Simulation summary

At the HISS level, ordered GaAs₀.₆₂₅Sb₀.₃₇₅ (R3m, rhombohedral) shows a theoretical lowest direct bandgap of 0.453 eV.
At the DFT-PBEsol level, Al2 Ga1 La1 Pd1 (Imm2, orthorhombic) shows a theoretical band-gap energy of 0.00 eV.
At the PET-OMAD-S (machine-learned potential) level, Ta2Hf3VC3 (P3m1) shows a bulk elastic modulus of 172 GPa.
At the LDA (VWN) level, 2H-WS₂ shows a theoretical band-gap energy of 1.02 eV. In experiments on it, the band gap is 1.4 eV (bulk, indirect).
At the r2SCAN+D3(BJ) level, ordered FrNaTe₀.₇₅Se₀.₂₅ (I4mm, tetragonal) (+3% axial strain along [110] at fixed cross-section) shows an E_strained − E_unstrained of 3.360 meV per atom and a σ (uniaxial, tension positive) of 0.886 GPa.
According to DFT-r2SCAN, La1 P1 Rh1 (I4₁md, tetragonal) (-2.4% axial strain along [110] at fixed cross-section) (remark: without LO-TO splitting) has an ω_max(Γ) of 333 cm-1.
At the WC+SOC level, Ir1 Pt1 Rh1 Ti1 (Pmmm, orthorhombic) (-1.5% strain applied along the [100] axis) shows a mean density of states in a window of roughly ±0.2 eV centred on EF of 0.505 states/eV per atom and a mean Fermi velocity ⟨vF⟩ of 5.098 10⁵ m/s.
According to TM, Cu1 Ir2 La2 (Immm, orthorhombic) has a mean density of states in a window of roughly ±0.2 eV centred on EF of 0.631 states/eV per atom.
At the rev-vdW-DF2 level, In1 Ru3 Sc2 (Cmmm, orthorhombic) shows a mean density of states in a window of roughly ±0.2 eV centred on EF of 0.997 states/eV per atom.
According to optB86b-vdW, Ir1 Sr1 Zn1 (Imma, orthorhombic) has a mean density of states in a window of roughly ±0.2 eV centred on EF of 0.694 states/eV per atom.
According to DFT-PBEsol, Ba3 Ca1 Fe2 Se9 (P3m1, trigonal) (remark: not the ground state) has a wavenumber of the lowest-lying optical phonon at the Brillouin zone centre (negative if imaginary) of -76.17 cm-1.
At the rVV10 level, Ca3Tl3SeS2Cl3 (Cm) (+2% uniaxial strain along [100], other dimensions held) shows a wavenumber of the lowest-lying optical phonon at the Brillouin zone centre (negative if imaginary) of 40.93 cm-1.
At the PET-OMAD-S (machine-learned potential) level, In2Al2AsSb3 (P-4m2) shows an elastic constant C44 of 32.91 GPa, a Poisson's ratio (Hill) of 0.282, an estimated Vickers hardness (empirical correlation) of 3.828 GPa, an aggregate compressional wave velocity VP of 4.094 km/s, a polycrystalline transverse sound velocity of 2.257 km/s and an elastic-constant Debye temperature TD of 240.5 K.
At the PET-OMAD-S (machine-learned potential) level, W2Ru3Ag3 (Amm2) shows a mean atomic volume of 15.0 Å³/atom.
According to B3LYP, Zn7S4Se3 (R3m) has a theoretical lowest direct bandgap of 2.854 eV.
At the DFT-r2SCAN level, CsIBr2 (R-3m) shows a mean atomic volume of 40.8 Å³/atom.
At the DFT-r2SCAN level, ordered Cd₀.₂₅Zn₀.₇₅S₀.₇₅Se₀.₂₅ (Pmm2, orthorhombic) shows a CBM effective mass of 0.17 mₑ.
According to DFT-PBEsol, PdIn (Pm-3m) (+1.6% uniaxial strain along [110], other dimensions held) (remark: without LO-TO splitting) has an ω_max(Γ) of 146 cm-1.
At the DFT-r2SCAN level, ordered Hg₀.₂₅Zn₀.₅Cd₀.₂₅S₀.₂₅Se₀.₇₅ (Cm, monoclinic) shows a mean atomic volume of 24.9 Å³/atom.
According to DFT-PBEsol, Ti6N (P-31m) has a mean density of states in a window of roughly ±0.2 eV centred on EF of 0.883 states/eV per atom, a Voigt–Reuss–Hill shear modulus of 68.86 GPa, a VRH Young's modulus of 177.6 GPa, an elastic constant C11 of 239.7 GPa, an elastic constant C12 of 91.44 GPa and an elastic constant C13 of 88.18 GPa.
At the r2SCAN+D3(BJ)-ATM level, Bi2 O7 Sn2 (C2/m, monoclinic) shows a hole effective mass (harmonic mean over directions) of 1.615 mₑ.
According to MS1, BaGaAlTe4 (P4/nbm) has a CBM effective mass of 0.29 mₑ.
At the DFT-r2SCAN level, NaCdPO4 (I-4) (+3% biaxial strain in the (100) plane, other dimensions held) (remark: without LO-TO splitting) shows an ω_max(Γ) of 998 cm-1.
At the DFT-PBEsol level, C2 Nb2 Zr1 (Immm, orthorhombic) shows a wavenumber of the lowest-lying optical phonon at the Brillouin zone centre (negative if imaginary) of 169.6 cm-1, an EPC constant λ of 0.271 and an electronic mean free path at T = 300 K of 10.87 nm.
At the PET-MAD-S 1.6 (machine-learned potential) level, orthorhombic SrZrO₃ (Pnma, orthorhombic) shows a mean atomic volume of 13.9 Å³/atom. Experiment gives it a volume of 13.79 Å³/atom (diffraction).
At the DFT-PBEsol level, Au1 In1 Zr1 (F4̄3m, cubic) shows a mean atomic volume of 22.0 Å³/atom.
According to DFT-HSE06, Ba4AsSe2I (P2/m) has a mean atomic volume of 38.8 Å³/atom.
At the HSE06+D3 level, SiSSe (C2/m) (at 4 GPa) shows a length of lattice vector a of 10.60 Å, a unit cell dimension b of 5.561 Å, a ρ_calc of 3.433 g/cm3, a mean NN distance of 2.161 Å, a min. Si–1NN distance of 2.115 Å and a longest Si–neighbour distance in the first coordination sphere of 2.252 Å. Experimentally, SiSSe (phase not stated) at ambient pressure has a density of 2.63 g/cm³ (orthorhombic, shock-synthesised).
According to DFT-PBEsol, BaScAgSe3 (Cmcm) (remark: doubtful) has an εs of 25.0.
According to optB88-vdW, Se2 Te4 W3 (P3m1, trigonal) has a mean atomic volume of 25.9 Å³/atom.
At the MS0 level, HfZr3O8 (I-42m) shows a mean atomic volume of 11.3 Å³/atom.
According to vdW-DF-cx, C1 N5 Zr6 (P3̄1m, trigonal) (remark: doubtful: it includes the strain energy of another functional's geometry) has an E_f of -1.94 eV/atom.